With r2SCAN+D3(BJ), we obtain for C$_{2}$H$_{6}$Hg$_{2}$O$_{6}$S$_{2}$ in No. 15 (at 6 GPa) a lowest optical phonon at the zone centre (negative if imaginary) of 26.17 cm⁻¹.
Calculations on CoNiRhSe4 in Cm with HSE06 yield a calculated band gap of 0.00 eV.
Calculations on Zn2Al2Te5 in P-3m1 with r²SCAN (remark: doubtful: it includes the strain energy of another functional's geometry) yield an energy of formation of -0.41 eV per atom.
Calculations on KHgF3 in Pm-3m with PET-MAD-S 1.6 (machine-learned potential) yield a shear modulus (Hill average) of 11.88 GPa, a Young's modulus (Hill average) of 33.45 GPa, an elastic constant C11 of 100.6 GPa, an elastic constant C12 of 40.84 GPa, an elastic constant C44 of 5.68 GPa and a Poisson's ratio (Hill average) of 0.408.
With SevenNet-0+D3(BJ) (machine-learned potential), we obtain for CH8N4O4Te in P-1 (-1% biaxial strain in the (100) plane) a volume of 9.4 Å³ per atom.
Calculations on Hf$_{2}$CoGe in No. 11 with PBEsol (remark: without LO-TO splitting) yield a top optical phonon of 243 cm⁻¹.
Calculations on BaFeTeO$_{6}$ in No. 149 with HSE06 yield a mean electron mass of 1.47 electron masses.
Calculations on La$_{2}$Cd$_{2}$Ge in No. 63 (-0.75% uniaxial strain along [100]) with PBEsol yield a density of states within about 0.2 eV of the Fermi level of 0.934 states/eV per atom, an energy relative to the unstrained cell of 0.391 meV/atom and a uniaxial stress, positive in tension of -0.467 GPa.
Calculations on Fe$_{4}$Pt$_{4}$Ni in No. 139 with PET-OMat-S (machine-learned potential) yield a volume of 13.7 Å³ per atom.
Calculations on TiNb4N5 in C2/m with r²SCAN yield a density of states within about 0.2 eV of the Fermi level of 0.408 states/eV per atom.
Calculations on Ru$_{2}$NiAl$_{3}$ in No. 123 (-1.6% uniaxial strain along [001]) with PBEsol+DMFT yield a calculated band gap of 0.00 eV.
With HSE06+D3, we obtain for AuS$_{2}$Cl in No. 20 (+0.5% uniaxial strain along [100]) an onset of strong absorption (10 per μm) of 1.988 eV, a reflectance at 589 nm of 37.22 %, a refractive index at 589 nm of 3.923, an extinction coefficient at 589 nm of 0.870, a refractive index at 193 nm of 2.129 and an extinction coefficient at 193 nm of 0.833.
Calculations on Cu$_{2}$ZnSnS$_{4}$ (copper zinc tin sulfide) in No. 42 with r²SCAN yield an energy of formation of -0.58 eV per atom. Experiment gives Cu2ZnSnS4 (I-4) a formation enthalpy of -468 kJ/mol (at 298 K, by reaction calorimetry from simple sulphides).
With r2SCAN+rVV10, we obtain for TiNBr (titanium nitride bromide) in No. 166 a mean electron mass of 1.28 electron masses.
With SevenNet-0 (machine-learned potential), we obtain for NbRu$_{2}$Fe in No. 123 a lowest optical phonon at the zone centre (negative if imaginary) of 60.84 cm⁻¹.
Calculations on Bi$_{3}$SbSe$_{2}$Te$_{4}$ in No. 6 (-1% biaxial strain in the (010) plane) with evGW0@r2SCAN yield a calculated smallest direct gap of 0.455 eV.
Calculations on wolframite-type gallium tantalate (+3% biaxial strain in the (001) plane) with r2SCANh yield a calculated band gap of 4.91 eV. Experimentally, unstrained GaTaO4 (P2/c) has a band gap of 4.61 eV (powder, diffuse reflectance).
With SCAN+rVV10, we obtain for TiMoGe$_{4}$ in No. 22 a calculated band gap of 0.00 eV.
Calculations on ordered In$_{0.125}$Al$_{0.875}$P$_{0.25}$As$_{0.75}$ in No. 6 with HSE06 yield an energy of formation of -0.62 eV per atom.
Calculations on ordered In$_{0.2}$Sc$_{0.8}$N in No. 87 (-0.75% biaxial strain in the (001) plane) with PBEsol yield a volume of 11.4 Å³ per atom.
With PBEsol, we obtain for BaRuCoO6 in P-31m a volume of 14.0 Å³ per atom.
Calculations on Rb2K2CdBi2 in R-3m (-1% biaxial strain in the (10-10) plane) with r²SCAN yield an energy relative to the unstrained cell of 0.929 meV/atom and a mean in-plane stress, positive in tension of -0.269 GPa.
With PET-OMat-S (machine-learned potential), we obtain for MgPd2Ag in Fm-3m an energy of formation of -0.45 eV per atom.
Calculations on FeCoPdNi in No. 10 with r²SCAN yield a net moment of 1.45 μB per atom. Experimentally, Fe0.25Co0.25Ni0.25Pd0.25 (alloy, Fm-3m) has a saturation moment per atom of 1.478 μB (magnetization isotherm at 50 K).
With r²SCAN, we obtain for Ti$_{4}$CoZn$_{3}$ in No. 123 a volume of 14.6 Å³ per atom.
With MACE-MPA-0 (machine-learned potential), we obtain for Mg$_{5}$Co$_{6}$Al in No. 71 (remark: without LO-TO splitting) a top optical phonon of 315 cm⁻¹.
Calculations on SmMgPO in No. 166 with MACE-MPA-0 (machine-learned potential) yield a bulk modulus of 96 GPa.
Calculations on ordered Al$_{0.5}$In$_{0.5}$ in No. 43 with PBEsol yield a volume of 21.3 Å³ per atom.
Calculations on Hg2PoTe in P4/mmm with r2SCAN+SOC yield a volume of 29.7 Å³ per atom.
Calculations on Pt$_{7}$Ge$_{2}$Si$_{2}$ in No. 156 with LDA (remark: doubtful: it includes the strain energy of another functional's geometry) yield an energy of formation of -0.34 eV per atom.
Calculations on PbGa$_{2}$ in No. 139 with r2SCAN+SOC (remark: doubtful: it relaxed to a cell whose proportions differ from the given one's by over 8%) yield a calculated band gap of 0.00 eV.
With PBEsol, we obtain for UGeSe in I4/mmm (+1.5% uniaxial strain along [001]) a lattice constant a of 3.896 Å, a lattice constant c of 16.29 Å, a density of 10.46 g/cm³, a mean distance to the nearest neighbour of 2.818 Å, a shortest distance from Se to its first shell of neighbours of 2.849 Å and a longest distance from Se to its first shell of neighbours of 2.944 Å. When unstrained UGeSe (UGeTe type, I4/mmm) is measured, a = 3.933, c = 16.966 Å (X-ray powder diffraction). When unstrained UGeSe (phase not stated) is measured, the density is 9.86 g/cm³ (tetragonal, calculated from lattice parameters).